Computed values

We ran HSE on Ca2LaTaO6 in R-3 and found that its calculated lowest direct bandgap is 5.252 eV.
We ran PET-OMAD-S (machine-learned potential) on CuYSn in P6_3mc and found that its mean atomic volume is 20.8 Å³ per atom.
We ran GGA-PBEsol on CaZnBr2 in R-3m and found that its effective mass of electrons is 0.33 m_e.
We ran PBEsol+DMFT on Nb3Sb in Pm-3n and found that its largest long-lived d-shell local moment in the paramagnetic state is 0.022 μ_B, its max. instantaneous d moment is 1.738 μ_B and its QP mass enhancement is 1.109.
When CuAl2-type FeGe2 (+2.4% biaxial (110) strain at constant perpendicular cell length) is calculated with HSEsol, the calculated energy gap is 0.00 eV. In experiments on unstrained FeGe2 (I4/mcm), the band gap is 0 eV (metallic, no gap).
We ran GGA-PBEsol on Zn2GeSiAs4 in I-4 and found that its ΘD (elastic) is 342.0 K.
We ran GAM on Y2HfZrSb2 in Immm and found that its calculated energy gap is 0.00 eV.
We ran GGA-PBEsol on ZrTi2Ru3 in P4/mmm and found that its mean atomic volume is 15.0 Å³ per atom.
When TiSiC2 in R3m (+2% biaxial (0001) strain at constant perpendicular cell length) is calculated with HISS, the calculated lowest direct bandgap is 2.301 eV, the E(ε) − E(0) is 14.14 meV atom⁻¹ and the average in-plane normal stress (+ tensile, − compressive) is 9.457 GPa.
When YScNi4Ga2 in P-6m2 is calculated with SOGGA, the formation energy per atom is -0.58 eV atom⁻¹.
When K3Sc3Se2STe3 in Cm (+0.8% uniaxial strain along [100]) is calculated with r²SCAN, the calculated lowest direct bandgap is 1.673 eV.
When Mg2Zn2S3Se in Cmm2 is calculated with HSE, the calculated energy gap is 3.41 eV.
We ran GGA-PBEsol on K2Na2SiCN4 in Cm and found that its max. Γ phonon freq. (computed cell) is 1954 1/cm.
We ran DSH on GaAl2N3 in Cmc2_1 and found that its calculated lowest direct bandgap is 5.404 eV. In the lab, GaAl2N3 (alloy, P63mc) shows a band gap of 4.87 eV (film, optical transmittance and reflectance).
When ZrCo2P2 in P-3m1 is calculated with r²SCAN, the a-axis length is 3.645 Å, the c is 6.044 Å, the mass density is 6.471 g cm⁻³ and the mean nearest-neighbor separation is 2.274 Å.
We ran HISS on Ba2ScO3 in Immm (+1.5% uniaxial strain along [001]) and found that its mean atomic volume is 18.3 Å³ per atom.
When PtPd2Cu in P4/mmm is calculated with r²SCAN, the basal-plane ρλ is 6.509 10⁻¹⁶ Ω m² and the c-axis resistivity–mean free path product is 5.698 10⁻¹⁶ Ω m².
When Cu2GaSbSe4 in I-42m is calculated with mBEEF, the mean atomic volume is 24.5 Å³ per atom.
We ran r²SCAN on TiZn2Ga in P4/mmm (lattice fixed to that of VZn2Ga) and found that its basal-plane ρλ is 12.87 10⁻¹⁶ Ω m² and its c-axis resistivity–mean free path product is 16.97 10⁻¹⁶ Ω m².
We ran r²SCAN on TaNb2Mo2Rh in I4mm (at p = 4 GPa) and found that its a-axis length is 4.528 Å, its c is 18.95 Å, its mass density is 11.31 g cm⁻³, its mean nearest-neighbor separation is 2.736 Å, its shortest Nb nearest-neighbour distance is 2.714 Å and its longest Nb–neighbour distance in the first coordination sphere is 3.220 Å.
When Fe4HfSi3 in P4/mmm (-3% biaxial (001) strain at constant perpendicular cell length) is calculated with MS-PBEl (remark: doubtful: the average over energy may be far from the value at the Fermi level itself, and can even change the other way), the density of states within about 0.2 eV of the Fermi energy is 0.202 states/eV per atom.
We ran r²SCAN+rVV10 on CdMgZn3S2Te3 in Cm and found that its mixing enthalpy with respect to Cm CdZn4S2Te3 and Cm CdMg4S2Te3 is -25.86 meV atom⁻¹.
When Ca2HgO2Cl2 in C2/m is calculated with MACE-MPA-0+D3(BJ) (machine-learned potential), the bulk modulus is 49 GPa.
We ran r²SCAN on Ca2AuO2Br in R-3m (-4.5% biaxial strain in the (0001) plane, other dimensions held) (remark: without LO-TO splitting) and found that its top zone-centre optical mode is 631 1/cm.